First-principles data

crystal & space group & system & measured & method & remark & result \\
\hline
YPt5 & P6/mmm & - & - & PBE & - & density of electronic states g(E) within roughly 0.4 eV on either side of the Fermi level 0.666 states/eV per atom \\
TaSnSe4 (tantalum tin selenide) & P2/m & nanosheet, 1 layer & - & rev-vdW-DF2 & - & average nearest-neighbor distance ⟨dNN⟩ 2.627 Å; thickness between the outermost atoms 3.140 Å; lattice parameter a 3.667 Å; lattice constant b 6.791 Å \\
LaTe3 (lanthanum telluride) & Cmcm & - & - & PBE+D3(BJ) & - & formation enthalpy -1.10 eV/atom \\
4H-Ge & P6_3/mmc & substitutional antimony impurity (Sb_Ge) (site 1 of 2), 1 in 32 & - & rev-vdW-DF2 & doubtful: it includes the strain energy of another functional's geometry & substitution energy E_sub 0.48 eV \\
rock-salt HfN & Fm-3m & neutral interstitial nitrogen (N_i), 32-atom cell & - & PBE+rVV10L & - & density of electronic states g(E) within roughly 0.4 eV on either side of the Fermi level 0.290 states/eV per atom \\
Lu2PBi & R-3m & (11-20) surface, 8.0 Å film & - & PBEsol & - & density of electronic states g(E) within roughly 0.2 eV on either side of the Fermi level 0.303 states/eV per atom \\
AlGaP2 & P3m1 & (11-20) surface, 3.9 Å film & - & PBE & - & ionization potential (IP) 5.87 eV \\
YSc2InAlN5 & Imm2 & (010) surface, 6.9 Å film & - & PET-OMat-S (machine-learned potential) & - & γ_surf 0.84 J/m² \\
ordered Hf0.125Zr0.875N & C2/m & neutral zirconium vacancy (V_Zr) (site 1 of 4), 32-atom cell & - & r2SCAN & - & mean outward displacement of first-shell atoms from the defect site 0.096 Å; maximum host-atom displacement Δr_max 0.142 Å \\
RuCuAl4 & R-3m & neutral Al vacancy (4-fold site), 24-atom cell, from the pure elements & - & PBE & doubtful: it includes the strain energy of another functional's geometry & formation energy E_f 2.40 eV \\
In2GaAlSb4 (indium gallium aluminum antimonide) & Pm & neutral interstitial antimony (Sb_i), 32-atom cell, from the pure elements & - & MACE-MPA-0 (machine-learned potential) & - & formation energy E_f 2.01 eV \\
CoWP (cobalt tungsten phosphide) & Pnma & (010)-oriented surface, 5.6 Å film & - & MACE-MPA-0 (machine-learned potential) & - & γ_surf 2.33 J/m² \\
tetragonal TiSrO3 & - & - & volume = 11.84 Å³/atom (diffraction) & r2SCAN+D3(BJ)-ATM & - & average volume per atom 11.8 A^3/atom \\
rock-salt PbSe & Fm-3m & (001) surface, 18.3 Å film & PbSe (Fm-3m): electron affinity = 4.2 eV & PW91 & - & electron affinity 3.73 eV \\
Zn2HgSeTe2 & Cm & neutral tellurium vacancy (V_Te) (next to 1 Hg and 3 Zn), under +4.5% of biaxial strain in the (10-10) plane (on the ordered crystal's own axes), 24-atom cell & - & HSE06 & - & calculated widest band gap in the vicinity of the Fermi level 1.312 eV; calculated E_LUMO − E_HOMO 1.312 eV \\
TiTaW2 intermetallic & Cmm2 & (010)-oriented surface, 6.8 Å film & - & PBE & - & workfunction 4.77 eV \\
PdAg3 & P-6m2 & (11-20) surface, 5.6 Å film & - & r2SCAN & - & γ_surf 1.22 J/m² \\
NbV2BC2 & P3m1 & - & - & RPBE & - & average volume per atom 10.2 A^3/atom \\
GePb2 & I-4m2 & (100)-oriented surface, 4.7 Å film & - & r2SCAN & doubtful: it includes the strain energy of another functional's geometry & γ_surf 0.30 J/m² \\
CuLuNI & P3m1 & (11-20)-oriented surface, 5.6 Å film & - & HSEsol & - & ionization potential (IP) 4.48 eV \\
1T-TiS2 & - & neutral interstitial sulfur (S_i), under +1.5% of biaxial strain in the (0001) plane, 27-atom cell, S-rich & - & vdW-DF-cx & doubtful: it includes the strain energy of another functional's geometry & formation energy E_f 1.86 eV \\
wurtzite MgO & P63mc & N substituting for O, 4.17% N & - & PBEsol+D3(BJ) & - & total magnetic moment per cell 0.998 Bohr magnetons; largest local spin magnetic moment μ_spin 0.498 Bohr magnetons \\
1T-TiSe2 & P-3m1 & sheet, 1 layer & - & LDA & doubtful & workfunction 5.58 eV \\
tetragonal gamma-AlLiO2 & - & (001)-oriented surface, 9.4 Å film & - & HSE06@PBE & - & calculated energy gap 5.52 eV \\
α-quartz GeO2 & P3221 & (0001) surface, 7.6 Å film & - & PBE+D3 & - & ionization potential (IP) 8.16 eV \\
Sc6MgCdC2 & Fm-3m & - & - & vdW-DF-cx & - & G_VRH 48.59 GPa; Hill-averaged Young's modulus 124.2 GPa; maximum zone-centre vibrational frequency of the computational cell 471.8 1/cm; mixing enthalpy with respect to Pm-3m Sc3CdC and Pm-3m Sc3MgC 7.145 meV per atom \\
CsCl-type RuSi & - & gallium at the silicon position (Ga_Si), 1 in 16 & - & LDA (VWN) & - & density of electronic states g(E) within roughly 0.4 eV on either side of the Fermi level 0.164 states/eV per atom \\
InAlO3 (indium aluminum oxide) & R3c & lead at the indium position (Pb_In), 1 in 8 & - & LAK & - & total magnetic moment per cell 1 Bohr magnetons; largest local spin magnetic moment μ_spin 0.263 Bohr magnetons \\
TiS & P63/mmc & (10-10) surface, 5.6 Å film & - & SevenNet-l3i5 (machine-learned potential) & - & γ_surf 0.69 J/m² \\
AlBN2 & - & Ge substituting for B in a sheet, 1 in 8 & - & PET-OMat-S (machine-learned potential) & - & substitution energy E_sub 2.50 eV \\
gamma-SnF2 & - & - & - & PBE0@PBE & - & calculated min. direct gap 5.544 eV \\
Bi2Sb2Se3Te3 & Cm & - & - & PET-OMAD-S+D3(BJ) (machine-learned potential) & - & compression modulus 45 GPa \\